## ScW$_2$B$_4$ (Immm, orthorhombic)
HSE06 hybrid DFT results
theoretical bandgap energy: 0.00 eV

## Mo$_2$RhCo (Pmmm, orthorhombic)
r2SCAN meta-GGA results
theoretical bandgap energy: 0.00 eV

## RbReCl$_6$ (R$\bar{3}$, rhombohedral), at the lattice parameters of CsReCl$_6$
DFT (PBEsol) results
theoretical bandgap energy: 0.00 eV

## FeAuF$_6$ (R$\bar{3}$, rhombohedral), at the lattice parameters of RuAuF$_6$
HSE06 hybrid DFT results
remark: doubtful
theoretical bandgap energy: 2.18 eV

## MnTe (Cmc2$_1$, orthorhombic), under biaxial strain of +2.4% in the (100) plane
HSE06 hybrid DFT results
theoretical bandgap energy: 2.76 eV
experimental value: unstrained MnTe (hexagonal, P63/mmc): optical gap = 1.25 eV (300 K, optical absorption and reflection)

## Ga$_9$NAs$_8$ (P31m, trigonal), under biaxial strain of +2.4% in the (10$\bar{1}$0) plane
HSE03 results
theoretical bandgap energy: 0.00 eV

## VTa$_2$B$_2$ (P4/mbm, tetragonal), at the lattice parameters of VMo$_2$B$_2$
HSE06 hybrid DFT results
theoretical bandgap energy: 0.00 eV

## Bi$_2$GeO$_5$ (Cmc2$_1$, orthorhombic), under biaxial strain of +3% in the (001) plane
HISS results
theoretical bandgap energy: 4.46 eV
experimental value: Bi2GeO5 (orthorhombic, Cmc21): optical gap = 3.35 eV (powder, nanostructure, from absorption edge near 370 nm, nanosheet microflowers, UV-vis diffuse reflectance)

## TiGeSi (Cmmm), on the lattice of WGeSi
r²SCAN+SOC results
theoretical bandgap energy: 0.00 eV

## YCuTe$_2$ (Cm, monoclinic)
WC results
theoretical bandgap energy: 0.40 eV
experimental value: YCuTe2 (low-temperature trigonal, P-3m1): band gap = 0.6 eV (ceramic)

## In$_4$AlSb$_3$P$_2$ (Cm, monoclinic), under biaxial strain of +0.5% in the (001) plane
r²SCAN+D4 results
theoretical bandgap energy: 0.47 eV

## Na$_5$CuSbAs (R3m, rhombohedral)
mBJ results
theoretical bandgap energy: 1.35 eV

## Ga$_2$AlP$_2$As (P3m1, trigonal), +3.6% biaxial strain in (0001), no Poisson relaxation
HSE06 hybrid DFT results
theoretical bandgap energy: 1.69 eV

## InSbTe2 (C2/m)
DFT (PBEsol) results
theoretical bandgap energy: 0.00 eV

## NbZn2Ga (P4/mmm), -2.25% uniaxial strain along [100], other dimensions held
r2SCAN meta-GGA results
theoretical bandgap energy: 0.00 eV

## K2NiF4-type Sr$_2$VO$_4$, under biaxial strain of +2% in the (001) plane
DFT (PBEsol) results
theoretical bandgap energy: 0.00 eV
experimental value: Sr2VO4 (I4/mmm): band gap = 0.2 eV (film, optical conductivity)